Simulation summary

Q: What does revPBE+D3(BJ) give for GeSiO2S2 [C2] (+2.25% shear strain between [010] and [100])?
A: The calculated band gap Eg is 2.35 eV.

Q: What does revPBE+D3(BJ) give for Cu2ZnSnO4 [P4mm] (at 4 GPa)?
A: The calculated band gap Eg is 0.00 eV.

Task: estimate the DFT-LDA result for elpasolite (K₂NaAlF₆).
Answer: calculated band gap Eg 7.40 eV

Q: What does rVV10 give for Sc₅YN₆ [P2/m]?
A: The calculated band gap Eg is 0.00 eV.

Q: What does DFT (PBEsol) give for WS₂ [P6₃/mmc] (at the lattice parameters of WSe₂)?
A: The calculated band gap Eg is 0.62 eV.
Experiment gives unstrained WS2 (2H, P63/mmc) a band gap of 1.3 eV (indirect).

Q: What does HSE06 hybrid DFT give for MgSnTa₂O₈ [Amm2] (at the lattice parameters of MgSnV₂O₈)?
A: The calculated band gap Eg is 3.10 eV.

Q: What does HSE06@PBE give for Ga2AlP2As [P3m1]?
A: The calculated band gap Eg is 1.97 eV.

Q: What does GFN1-xTB (tight binding) give for 33R-SiC [R3m] (+1.5% uniaxial strain along [11-20])?
A: The calculated band gap Eg is 2.20 eV.
Measurements on unstrained SiC (33R, R3m) find a band gap of 3.0 eV.

Task: estimate the DFT (PBEsol) result for ZrPtSi2 [Pmn21] (+2.4% biaxial strain in the (001) plane, other dimensions held).
Answer: calculated band gap Eg 0.00 eV

Task: estimate the DFT (PBE) result for rock salt BaSe (at p = 1 GPa).
Answer: calculated band gap Eg 1.92 eV
In the lab, BaSe (Fm-3m) at ambient pressure shows a band gap of 3.58 eV.

Q: What does PBE0 give for SrBaTi₂O₆ [P4/mmm] (+2% (001) biaxial strain)?
A: The calculated band gap Eg is 3.93 eV.
When Ba0.5Sr0.5TiO3 (alloy, Pm-3m) is measured, the optical gap is 3.96 eV (film).

Q: What does DFT (PBEsol) give for CuWO3 [Pm-3m]?
A: The calculated band gap Eg is 0.00 eV.

Q: What does HSE06 hybrid DFT give for SrSnTi2O6 [P4/mmm] (at 4 GPa)?
A: The calculated band gap Eg is 2.51 eV.

Task: estimate the vdW-DF-C09 result for InAl₇P₅As₃ [Cm] (at the lattice parameters of InGa₇P₅As₃).
Answer: calculated band gap Eg 1.40 eV

Q: What does DFT-LDA give for Si-I?
A: The calculated band gap Eg is 0.45 eV.
When it is measured, the band gap is 1.14 eV (undoped).

Q: What does DFT-LDA give for ZnMnSeTe [R-3m] (on the lattice of CdMnSeTe)?
A: The calculated band gap Eg is 0.00 eV.

Task: estimate the DFT (PBEsol) result for W₃MoSi₈ [C2/m] (uniaxial strain ∥ [010]: -1.5%).
Answer: calculated band gap Eg 0.00 eV

Task: estimate the r2SCAN meta-GGA result for K₂Hg₂BiSb [P-6m2].
Answer: calculated band gap Eg 0.00 eV

Q: What does HSE06@PBE give for KNaS [Pnma]?
A: The calculated band gap Eg is 3.68 eV.

Q: What does DFT (PBEsol) give for TiMoRu3Ni3 [P4mm]?
A: The calculated band gap Eg is 0.00 eV.

Q: What does PBE+D3(BJ) give for alpha-quartz SiO₂?
A: The calculated band gap Eg is 5.83 eV.
Experimentally, it has a band gap of 9.0 eV (quartz, approximate).

Q: What does rev-vdW-DF2 give for Si3CSn2 [P3m1]?
A: The calculated band gap Eg is 0.00 eV.

Q: What does r2SCAN meta-GGA give for Na2PbCuBr6 [Fm-3m]?
A: The calculated band gap Eg is 0.00 eV.

Task: estimate the SCAN result for Ga₂Al₂N₃As [Pm].
Answer: calculated band gap Eg 0.00 eV